DFT results

trigonal ordered Mg0.5Zn0.5O (No. 156), (0001) biaxial strain, ε = -0.75% by rigid-ion Morse (force field) -> volume 11.8 Å3/atom
cubic HfIr3 (No. 221) by GGA-PBEsol -> volume 15.1 Å3/atom; vs measured: volume = 15.13 Å³/atom (diffraction)
PdAl (P213) by optB86b-vdW -> volume 14.5 Å3/atom
β-lithium nitride by GGA-PBE -> volume 8.9 Å3/atom; vs measured: Li3N (P6/mmm): volume = 11.36 Å³/atom (diffraction)
rhombohedral RbO3Cl (No. 160) by r²SCAN -> volume 17.1 Å3/atom; vs measured: volume = 17.51 Å³/atom (diffraction)
δ-TiH2 (Fm-3m), +2% biaxial strain in the (001) plane by r²SCAN -> volume 7.1 Å3/atom; vs measured: unstrained TiH2 (Fm-3m): volume = 7.42 Å³/atom (diffraction)
cubic Al3Pb (No. 221) by rSCAN -> volume 21.0 Å3/atom
rhombohedral ordered Hf0.5Zr0.5C (No. 166) by GGA-PBEsol -> volume 12.5 Å3/atom
anti-CdI2-type tantalum hemicarbide by r²SCAN -> volume 13.8 Å3/atom; vs measured: volume = 13.77 Å³/atom (293 K, diffraction)
antiperovskite Ti3InC (No. 221) by PBEsol+SOC -> volume 14.8 Å3/atom
zinc-blende beryllium telluride by GGA-PBEsol -> volume 22.1 Å3/atom
Zn2SSe (P-6m2) by GGA-PBEsol -> volume 17.2 Å3/atom
A15 trimolybdenum silicide (No. 223) by PET-OMat-S (machine-learned potential) -> volume 14.7 Å3/atom; vs measured: volume = 14.64 Å³/atom (diffraction)
tetragonal LaRu2P2 (No. 139) by PET-MAD-S 1.6 (machine-learned potential) -> volume 18.1 Å3/atom
tetragonal AlBP2 (No. 115), [100] axis strained uniaxially by -1% by PBE+D3 -> volume 15.7 Å3/atom
rock-salt sodium fluoride, (001) biaxial strain, ε = +1% by PET-MAD-S 1.6+D3(BJ) (machine-learned potential) -> volume 12.1 Å3/atom; vs measured: unstrained NaF (Fm-3m): volume = 12.49 Å³/atom (341 K, diffraction)
CuAl (P3m1) by EAM (force field) -> volume 14.4 Å3/atom; vs measured: CuAl (C2/m): volume = 14.03 Å³/atom (diffraction)
trigonal WMoCSi (No. 156) by GGA-PBE -> volume 12.6 Å3/atom
half-Heusler MgNiBi by LDA -> volume 19.0 Å3/atom
kotulskite (PdTe) (P63/mmc), at 1 GPa by rev-vdW-DF2 -> volume 22.1 Å3/atom; vs measured: PdTe (P63/mmc) at ambient pressure: volume = 21.17 Å³/atom (diffraction)
CaPd2Ge2 (I4/mmm) by GGA-PBE -> volume 19.7 Å3/atom
trigonal ordered Sc0.5In0.5N (No. 156) by PET-OMat-S (machine-learned potential) -> volume 15.2 Å3/atom
LiGaSe2 (I-42d) by PET-OMAD-S (machine-learned potential) -> volume 23.0 Å3/atom; vs measured: LiGaSe2 (Pna21): volume = 22.98 Å³/atom (diffraction)
antifluorite Rb2Te (Fm-3m) by r²SCAN -> volume 52.2 Å3/atom